DFT results

NbWCoCu (Pmm2), on the lattice of NbWIrCu | DFT-PBEsol | average DOS within approximately ±0.2 eV of the Fermi level: 0.821 states/eV per atom | average v_F: 3.146 10⁵ m/s
TaWFe2Co8 (P-4m2) | DFT-PBEsol | average DOS within approximately ±0.4 eV of the Fermi level: 1.301 states/eV per atom | spin polarization near the Fermi level: -49.64 % | highest spin moment of any atom: 2.577 μ_B
monoclinic C1 Hg1 N2 (P2₁/c) | optPBE-vdW | theoretical min. direct gap: 1.929 eV
trigonal O1 Zn1 (P3m1), -2.4% uniaxial strain along [11-20] | PET-MAD-S 1.6 (machine-learned potential) | cell volume per atom: 11.7 Å3/atom; vs measured: unstrained O1 Zn1 (P63mc): volume 11.90 Å³/atom (293 K, diffraction)
TiRh3 (Pm-3m) | hybrid DFT (HSE06) | average DOS within approximately ±0.2 eV of the Fermi level: 0.546 states/eV per atom | average v_F: 6.196 10⁵ m/s
CdSn4Te5 (I4/mmm) | DFT (r2SCAN) | lattice parameter a: 4.472 Å | lattice constant c: 31.44 Å | volumetric mass density: 6.471 g/cm³ | mean nearest-neighbour distance: 3.108 Å
orthorhombic Ca4 F4 S1 Te1 (Cmmm), +1.2% uniaxial strain along [010] | DFT-PBEsol | cell volume per atom: 17.9 Å3/atom
MgZnO2 (I-42d), +0.75% biaxial strain in the (001) plane | r²SCAN-L | CBM effective mass: 0.30 m0
orthorhombic Si2 Ti1 W1 (Pmn2₁), -2.4% biaxial strain in the (010) plane | DFT (r2SCAN) | largest W–ligand distance in the first coordination shell: 2.560 Å | out-of-plane strain normal to (010): 2.470 %
InGa3Al4N2P6 (Cm), +1.2% shear strain between [100] and [010] | hybrid DFT (HSE06) | theoretical bandgap: 0.00 eV
monoclinic Hf2 Li4 S1 Se5 (Pm) | DFT-PBEsol (remark: doubtful) | direction-averaged hole mass m_h (harmonic mean): 0.503 m0
NpCo2Si2 (I4/mmm) | DFT-PBEsol (remark: not the ground state) | bulk elastic modulus: 167 GPa
monoclinic Ge2 Se1 Sn2 Te3 (Cm), +3% shear strain between [010] and [001] | DFT (r2SCAN) | E(ε) − E(0): 2.407 meV atom⁻¹ | shear stress: 0.860 GPa
orthorhombic Mo1 N2 V1 (Pmm2) | DFT-PBEsol | formation energy from the elements: -1.00 eV per atom
Na2InBiI6 (R3) | DFT (LDA) | CBM effective mass: 0.81 m0
monoclinic O8 Sb2 Sn1 Sr1 (C2/m) | B3PW91 | theoretical bandgap: 3.53 eV
Pt4Ni5 (I4/mmm), +1.6% biaxial strain in the (001) plane | MEAM (force field) | E(ε) − E(0): 4.699 meV atom⁻¹ | mean in-plane stress σ_∥ (positive = tensile): 3.566 GPa
trigonal Ba1 Bi1 O6 Sb1 (P312), on the lattice of BaBiAsO6 | mTASK | CBM effective mass: 0.79 m0
tetragonal Al1 Li1 Se4 Ti1 (I4̄) | DFT-PBEsol | direction-averaged hole mass m_h (harmonic mean): 1.010 m0 | VRH shear modulus G: 10.04 GPa | Young's modulus E in the Hill approximation: 26.04 GPa | elastic modulus C11: 30.08 GPa | elastic modulus C12: 11.18 GPa
CoMnVS4 (Cm), spins up-up-down | AM05 (remark: doubtful: it includes the strain energy of another functional's geometry) | E − E(FM start): 42.74 meV per Mn atom
trigonal Ga2 In2 S1 Te3 (P3m1) | DFT (r2SCAN) (remark: doubtful: it includes the strain energy of another functional's geometry) | formation energy from the elements: -0.50 eV per atom
orthorhombic Mo1 Pt14 V1 (Imm2) | hybrid DFT (HSE06) | average DOS within approximately ±0.4 eV of the Fermi level: 0.918 states/eV per atom
orthorhombic Ca3 Ge1 O1 (Imma), +2% uniaxial strain along [100] | hybrid DFT (HSE06) | theoretical min. direct gap: 0.542 eV | E(ε) − E(0): 3.169 meV atom⁻¹ | stress along the uniaxial loading direction (positive for tension): 2.384 GPa; vs measured: Ca3 Ge1 O1 (Imma): optical gap 0.8 eV (from a Tauc plot for a direct gap, at room temperature, by diffuse reflectance, on a pressed powder)
ScBi3Ru2O9 (C2/m) | DFT-PBEsol | theoretical bandgap: 0.00 eV
tetragonal Bi1 Ni6 Ti1 (P4/mmm) | DFT (r2SCAN) | average DOS within approximately ±0.2 eV of the Fermi level: 0.520 states/eV per atom
orthorhombic Al3 Ge2 Mn3 Si1 (Amm2) | DFT (r2SCAN) | formation energy from the elements: -0.13 eV per atom
cubic Ag1 Cl6 Fr1 K1 La1 (F4̄3m) | HSE06+BSE (remark: doubtful) | binding energy E_bind of the lowest momentum-direct exciton: 1.558 eV | energy of the first bright exciton: 4.230 eV | threshold energy for strong absorption (10 per micrometer): 4.195 eV | R(589 nm): 7.932 % | index of refraction n for 589 nm light: 1.784
MgCu2TiTe4 (Pmm2) | CHGNet 0.3.0 (machine-learned potential) | relative energy E_rel (reference: I4̄2m ordering): 21.96 meV atom⁻¹
tetragonal Al5 Ta1 W2 (P4/mmm) | TPSS | R(589 nm): 56.37 % | index of refraction n for 589 nm light: 4.046 | imaginary refractive index (589 nm): 3.410 | index of refraction n for 193 nm light: 2.068 | imaginary refractive index (193 nm): 2.784
Rb2UO4 (I4/mmm) | DFT (r2SCAN) | theoretical min. direct gap: 2.200 eV
GaAl5P5Sb (P3m1), on the lattice of GaAl5P5As | DFT-PBEsol | average DOS within approximately ±0.4 eV of the Fermi level: 0.071 states/eV per atom
Co2Pd2Cu3 (Imm2), -1% uniaxial strain along [100] | PBEsol+DMFT | largest lasting magnetic moment of any d shell in the paramagnetic regime: 1.672 μ_B | maximum equal-time d-shell moment: 1.873 μ_B